Simulation summary

zinc-blende beryllium selenide (F-43m) / GW (G0W0 from PBE) / calculated electronic band gap: 3.81 eV; vs experiment: band gap = 4.2 eV
B2 IrAl (Pm-3m), -1.5% biaxial strain in the (001) plane, other dimensions held / PBEsol / lowest zone-center optical phonon frequency (negative if imaginary): 311.9 cm^-1
hexagonal ZnCu (P6₃/mmc) / rev-vdW-DF2 / D(E) averaged from about 0.2 eV below to about 0.2 eV above EF: 0.315 states/eV per atom
ZrTaNb2N4 (P4mm) / PET-OMat-S (machine-learned potential) / E_form: -1.17 eV atom⁻¹
SnSiO4 (Cmmm) / PBEsol / calculated lowest direct bandgap: 2.110 eV
rhombohedral TiWGe (R3m) / MACE-MPA-0 (machine-learned potential) (remark: doubtful: it relaxed to a cell whose proportions differ from the given one's by over 8%) / V/N: 15.9 Å^3/atom
hexagonal close-packed zinc metal / LDA / D(E) averaged from about 0.2 eV below to about 0.2 eV above EF: 0.187 states/eV per atom / mean carrier speed at the Fermi energy: 14.90 10⁵ m/s
rhombohedral GaBP₂ (R3m), under uniaxial strain of +4.5% in the [11-20] direction / PET-MAD-S 1.6 (machine-learned potential) / V/N: 16.2 Å^3/atom
SrCuP (P63/mmc), on the lattice of CaCuP / PBE / calculated electronic band gap: 0.00 eV
Li (Im-3m), started as bcc / r2SCAN / V/N: 21.0 Å^3/atom; vs experiment: volume = 21.61 Å³/atom (293 K, diffraction)
orthorhombic caesium peroxide (Immm), +2.4% biaxial strain parallel to (001), zero out-of-plane strain / PBEsol / calculated electronic band gap: 1.61 eV
zinc-blende ZnS (F-43m), under uniaxial strain of -1.6% in the [111] direction / PET-OMAD-S (machine-learned potential) / V/N: 19.1 Å^3/atom; vs experiment: unstrained ZnS (F-43m): volume = 20.51 Å³/atom (diffraction)